Computed values

Calculations on trigonal CsRb2At3 (space group #164) with r²SCAN+rVV10 shifted to the HSE06 gap yield a long-wavelength index of refraction of 1.78, an ε_inf of 3.17, a real refractive index (589 nm) of 1.83, a zero-frequency electronic birefringence Δn(0) of 0.002, a birefringence at a wavelength of 589 nm of 0.002 and a νd of 21.
With r²SCAN, we obtain for orthorhombic Ti5Ta2Pd (space group #42) a computed Eg of 0.00 eV.
Calculations on orthorhombic Na2PuCl5 (space group #63) with r²SCAN+rVV10 shifted to the HSE06 gap yield an optical absorption edge at 1 μm⁻¹ (direct transitions only) of 3.77 eV, a computed absorption threshold measured from the band-gap energy of 0.16 eV, an optical absorption edge at 10 μm⁻¹ (direct transitions only) of 6.19 eV, a 589 nm absorption coefficient due to k-conserving transitions of 0.00 per μm and a theoretical maximum power conversion efficiency of a 0.5 μm thick solar cell from direct absorption of 0.2 %.
With r²SCAN+U, we obtain for monoclinic BiFe6O2(PO4)6 (space group #6) a DOS at the Fermi level (SOC included) of 0.17 per eV per atom.
With r²SCAN, we obtain for CaRuIn4 (space group Pmma) a lightness in the CIE L*a*b* color space of 80, an a* (CIELAB colour) of -1, a b* (CIELAB color) of 1 and a chroma C* of 2.
With r²SCAN+rVV10, we obtain for monoclinic Tl3Sc2VSe6 (space group #12) a ρλ along the worst axis of 525 ×10⁻¹⁶ Ω m² and a transport spin polarisation of -9 %.
With r²SCAN, we obtain for orthorhombic Mg2Co (space group #70) (remark: metallic, and in good metals electrons carry most of the heat) a K/G of 1.94, a speed of sound (longitudinal) of 5.72 km/s, a transverse speed of sound of 3.16 km/s, a Debye-averaged speed of sound of 3.53 km/s, a characteristic Debye temperature Θ of 408 K and a κph,min of 1.0 W/(m·K).
Calculations on hexagonal La3WO6Cl3 (space group #176) with r²SCAN yield a cell volume per atom of 16.2 Å3/atom. As measured, La3WO6Cl3 (P63/m) has a volume of 16.01 Å³/atom (295 K, diffraction).